First-principles data

In2AsTe (R-3m) by r2SCAN → bulk modulus 60 GPa
orthorhombic InGa<sub>2</sub>N<sub>3</sub> (No. 33) by r2SCAN+rVV10 → bulk modulus 179 GPa
Ti3P2Se (P63/mmc) by r2SCAN → bulk modulus 109 GPa
rhombohedral LuHfN<sub>2</sub> (No. 166) by r2SCAN → bulk modulus 236 GPa
RbKNaAlH2F4 (P42/mmc) by r2SCAN+rVV10 → bulk modulus 46 GPa
tetragonal BaMn<sub>2</sub>Te<sub>5</sub> (No. 129) by r2SCAN+rVV10 → bulk modulus 24 GPa
cubic Sr<sub>4</sub>Re<sub>6</sub>O<sub>19</sub> (No. 197) by r2SCAN → bulk modulus 127 GPa
rhombohedral LaNiO<sub>3</sub> (No. 167) by PBEsol → bulk modulus 190 GPa; vs experiment: bulk modulus 188 GPa (powder, room-temperature measurement)
orthorhombic YZrRu (No. 62) by PBEsol → bulk modulus 103 GPa
hexagonal Sc<sub>3</sub>Os<sub>3</sub>Ge<sub>2</sub>B (No. 174) by r2SCAN → bulk modulus 193 GPa
orthorhombic IrPTe (No. 29) by r2SCAN → bulk modulus 164 GPa
Fe5AlSi4 (P4/mmm) by r2SCAN → bulk modulus 258 GPa
trigonal VWCl<sub>6</sub> (No. 162) by r2SCAN+U+rVV10 → bulk modulus 16 GPa
rhombohedral MgAl<sub>3</sub>ZrN<sub>5</sub> (No. 160) by r2SCAN → bulk modulus 194 GPa
orthorhombic ordered YGa<sub>0.5</sub>Al<sub>2.5</sub> (No. 38) by r2SCAN → bulk modulus 75 GPa
Fe2PtSe9 (P21) by r2SCAN → bulk modulus 45 GPa